| formula | space group | case | functional | result | experiment |
|---|---|---|---|---|---|
| Li2CdSiSe2STe | Cm | +2.4% biaxial strain in the (001) plane | hybrid DFT (HSE06) | calculated smallest direct gap 2.510 eV | - |
| tetragonal Sr2CuAuO4 (strontium copper gold oxide) | P4/mmm | - | DFT (PBEsol) | elastic constant C13 52.66 GPa; elastic constant C33 137.8 GPa; elastic constant C44 15.49 GPa; largest spin moment on one atom 0.051 μB; Poisson's ratio (Hill average) 0.332; longitudinal speed of sound in a polycrystal 4.356 km/s | - |
| tetragonal Cd2PtAg intermetallic | P4/mmm | with the lattice vectors of Mg2PtAg | r²SCAN+SOC | density of states within about 0.2 eV of the Fermi level 0.344 states/eV per atom | - |
| tetragonal SrAuPtSi2 (strontium gold platinum silicide) | I-4m2 | - | PET-OMAD-S (machine-learned potential) | volume 18.6 Å³/atom | - |
| tetragonal Zn2MgSeTe2 | I-4m2 | - | HSE12 | calculated band gap 2.63 eV | - |
| triclinic ZrSnI4Cl2 | P-1 | - | hybrid DFT (HSE06) | calculated band gap 1.86 eV | - |
| Hf2Si | I4/mcm | +1% uniaxial strain along [110] | TM | density of states within about 0.2 eV of the Fermi level 0.380 states/eV per atom; energy relative to the unstrained cell 1.359 meV/atom; uniaxial stress, positive in tension 2.476 GPa | - |
| rhombohedral Cs2RbRhF6 (cesium rubidium rhodium fluoride) | R-3 | +1.5% [11-20]/[0001] shear strain | DD-r²SCANH | calculated smallest direct gap 8.063 eV | - |
| rhombohedral rubidium hexafluoridobromate(V) | R-3m | +1.5% isotropic strain within the (10-10) plane | TM | volume 16.0 Å³/atom | - |
| BaYBS4 | C2/m | - | DFT (PBEsol) | electron effective mass 0.62 m_e | - |
| Ba4Tl3InBi2As2 | Cm | - | DFT (PBEsol) | density 7.172 g/cm³; mean distance to the nearest neighbour 3.073 Å; lattice constant a 23.38 Å; lattice constant b 4.735 Å; lattice constant c 8.248 Å; β of the conventional cell 110.6 ° | - |
| rhombohedral Al4CdP4S | R3m | - | r²SCAN+D4 | hole mass (harmonic mean over directions) 0.441 m_e | - |
| trigonal KCsAsF6 | P3m1 | - | DFT (PBEsol) | formation energy -2.43 eV/atom | - |
| orthorhombic Au4CuSn intermetallic | Cmmm | - | DFT (r2SCAN) | formation energy 0.01 eV/atom | - |
| orthorhombic Ti4N3 (titanium nitride) | Cmmm | [010] axis strained by -2.25%, remaining dimensions unchanged | DFT (PBEsol) | density of states within about 0.2 eV of the Fermi level 0.487 states/eV per atom; energy relative to the unstrained cell 7.866 meV/atom; uniaxial stress, positive in tension -11.00 GPa | - |
| TaMoGe2Si2 | C2/m | - | hybrid DFT (HSE06) | calculated band gap 0.00 eV | - |
| monoclinic Ca3Fe2CuO6 (calcium iron copper oxide) | C2/m | - | PET-OMat-S (machine-learned potential) | bulk modulus 96 GPa | - |
| trigonal Hf3TaP4 (hafnium tantalum phosphide) | P3m1 | - | SevenNet-l3i5 (machine-learned potential) | elastic constant C44 101.4 GPa; Poisson's ratio (Hill average) 0.314; longitudinal speed of sound in a polycrystal 4.877 km/s; transverse speed of sound in a polycrystal 2.541 km/s; elastic Debye temperature 325.9 K | - |
| Ba3RaF8 | Pm-3m | - | hybrid DFT (HSE06) | calculated band gap 8.31 eV | - |
| monoclinic ordered Ga0.5Al0.5BSb2 | Cm | - | PET-MAD-S 1.6 (machine-learned potential) | formation energy 0.15 eV/atom | - |
| rhombohedral PtNi2Ge4 (platinum nickel germanide) | R-3m | - | hybrid DFT (HSE06) | density of states within about 0.2 eV of the Fermi level 0.255 states/eV per atom; shear modulus (Hill average) 53.36 GPa; Young's modulus (Hill average) 142.3 GPa; elastic constant C11 202.6 GPa; elastic constant C12 132.4 GPa; elastic constant C13 82.16 GPa | - |
| rhombohedral La3N2 (lanthanum nitride) | R-3m | - | rVV10 | bulk modulus 55 GPa | - |
| KBaSb | P4/nmm | - | AM05 | formation energy -0.74 eV/atom | - |
| rhombohedral Nb2AlC (niobium aluminum carbide) | R3m | - | DFT (r2SCAN) | resistivity from phonons at 300 K (in the basal plane) 11.38 μΩ cm; resistivity from phonons at 300 K (along c) 65.85 μΩ cm; electron-phonon coupling constant λ 0.343; electrons' mean free path at 300 K 9.057 nm | Nb2AlC (MAX phase): resistivity 39 μΩ cm (300 K, residual resistivity ratio 2.8); Nb2AlC (P63/mmc): resistivity 29 μΩ cm (300 K) |